Mo2AsP (Pmc21) by r²SCAN+SOC => atomic volume 15 Å³/atom
La3YS6 (P3m1) by DFT-PBEsol (remark: without LO-TO splitting) => highest optical phonon frequency at Γ 294 cm^-1
rhombohedral ordered Mg$_{0.5}$Hg$_{1.5}$IrCu$_3$ (No. 160) by DFT-r2SCAN => enthalpy of formation 0.1 eV/atom
trigonal ordered In$_{0.25}$Al$_{0.75}$Sb$_{0.25}$As$_{0.75}$ (No. 156), -1.5% biaxial strain in the (10-10) plane by DFT (LDA) => atomic volume 24 Å³/atom
tetragonal ScRh$_2$PtB (scandium rhodium platinum boride) (No. 123) by DFT-r2SCAN => enthalpy of formation -0.9 eV/atom
monoclinic SiO$_2$ (No. 5), -0.75% uniaxial strain along [100] by DFT-r2SCAN => energy relative to the unstrained structure 0.188 meV atom⁻¹, σ$_{uniaxial}$ (tensile > 0) -0.466 GPa
Ti3Rh (Fm-3m) by DFT-PBEsol (remark: not the ground state) => C$_{12}$ 120.7 GPa, C$_{44}$ 54.85 GPa, highest spin magnetic moment among all atomic sites 0.294 μ_B, Voigt-Reuss-Hill Poisson ratio ν$_{VRH}$ 0.345, longitudinal wave velocity of the polycrystalline aggregate 5.766 km s⁻¹, transverse sound velocity v$_t$ of the polycrystalline aggregate 2.804 km s⁻¹
monoclinic Ni$_4$Ag intermetallic (No. 12) by PBEsol+SOC => magnetization M 0.5 μB per atom
tetragonal K$_2$MgGeSe$_4$ (No. 121) by DFT-PBEsol (remark: doubtful) => direction-averaged hole mass m$_h$ (harmonic mean) 0.807 m_e
monoclinic Hf$_2$ZrTe$_5$Se (No. 8) by rVV10 => atomic volume 31 Å³/atom
orthorhombic Sr$_2$Mg$_4$Pt$_2$SnPb (No. 38) by N12 => density of electronic states g(E) within roughly 0.4 eV on either side of the Fermi level 0.559 states/eV per atom, energy relative to the composition-weighted average of SrMg$_2$PtSn and SrMg$_2$PtPb in their I4mm forms 1.805 meV atom⁻¹
TiNb2AlC2 (P3m1) by DFT-PBEsol => atomic volume 13 Å³/atom
AgLiCu2Br4 (I222), on the lattice of KLiCu2Br4 by HSEsol => min. optical phonon freq. at Γ (imag. as negative) -31.38 cm^-1
orthorhombic Zr$_2$Fe$_2$Al intermetallic (No. 71), -3% uniaxial strain along [100] by HSE12 => density of electronic states g(E) within roughly 0.2 eV on either side of the Fermi level 0.389 states/eV per atom, energy relative to the unstrained structure 8.084 meV atom⁻¹, σ$_{uniaxial}$ (tensile > 0) -5.507 GPa
Sr2Au2BiSb (P-4m2) by DFT-r2SCAN => density of electronic states g(E) within roughly 0.4 eV on either side of the Fermi level 0.098 states/eV per atom, Γ-point frequency of the computational cell's topmost phonon branch 145.8 cm^-1, energy relative to the composition-weighted average of SrAuBi and SrAuSb in their F$\bar{4}$3m forms 1.919 meV atom⁻¹
BaSrZnP2 (Cmc21) by DFT-PBEsol (remark: without LO-TO splitting) => highest optical phonon frequency at Γ 275 cm^-1
orthorhombic BaMg$_2$O$_3$ (barium magnesium oxide) (No. 71), at 4 GPa by DFT-PBEsol => theoretical minimum vertical band gap 3.418 eV
trigonal ordered Cs$_{0.5}$Na$_{0.5}$ZnP (No. 164) by DFT-r2SCAN => direction-averaged hole mass m$_h$ (harmonic mean) 0.233 m_e
Al5P3As2 (R3m) by DFT-r2SCAN => atomic volume 21 Å³/atom
orthorhombic AuAlSeTe (No. 24) by DFT-r2SCAN (remark: without LO-TO splitting) => highest optical phonon frequency at Γ 351 cm^-1
tetragonal AgPbTeF (No. 129), at 3 GPa by DFT-PBEsol (remark: without LO-TO splitting) => highest optical phonon frequency at Γ 239 cm^-1
rhombohedral ordered Ga$_{0.5}$Al$_{0.5}$P$_{0.5}$As$_{0.5}$ (No. 160) by DFT-r2SCAN => atomic volume 22 Å³/atom
orthorhombic ordered AuGa$_{0.5}$Al$_{0.5}$O$_2$ (No. 51) by r²SCAN+D3(BJ)-ATM => electron band mass 0.47 m_e
tetragonal Al$_3$P$_2$As (No. 119), +0.5% biaxial strain in the (110) plane by DFT (LDA) => atomic volume 21 Å³/atom
RhPdO$_2$ delafossite, -1% uniaxial strain along [11-20] by DFT-HSE06 => density of electronic states g(E) within roughly 0.2 eV on either side of the Fermi level 0.089 states/eV per atom, energy relative to the unstrained structure 0.766 meV atom⁻¹, σ$_{uniaxial}$ (tensile > 0) -2.068 GPa
trigonal ZrMoSe$_3$Te (No. 156), at 4 GPa by DFT-HSE06 => density of electronic states g(E) within roughly 0.2 eV on either side of the Fermi level 0.306 states/eV per atom
HfTiO4 (P2/c), on the lattice of HfZrO4 by DFT-HSE06 => theoretical band-gap energy 4.1 eV [observed: HfTiO4 (orthorhombic, Pbcn): optical gap = 3.42 eV (film, annealed, indirect allowed transition, XPS Hf:Ti 0.38:0.62, optical absorption)]
trigonal ordered In$_{0.5}$Al$_{0.5}$P$_{0.25}$As$_{0.75}$ (No. 156) by DD-RSH-CAM => theoretical minimum vertical band gap 1.626 eV
orthorhombic MgMoO$_4$ (magnesium molybdenum oxide) (No. 63) by rVV10 => atomic volume 13 Å³/atom [observed: MgMoO4 (C2/m): volume = 13.23 Å³/atom (293 K, diffraction)]
trigonal W$_2$MoS$_5$Te (No. 156) by rVV10 => a-axis length 3.277 Å, lattice parameter c 19.10 Å, D$_{calc}$ 7.025 g/cc, mean nearest-neighbour distance 2.481 Å
triclinic AgTlSnCl$_5$F (No. 1) by r²SCAN+rVV10 (remark: without LO-TO splitting) => highest optical phonon frequency at Γ 487 cm^-1
tetragonal KNaCdSnS$_4$ (No. 82) by SCAN => electron band mass 0.31 m_e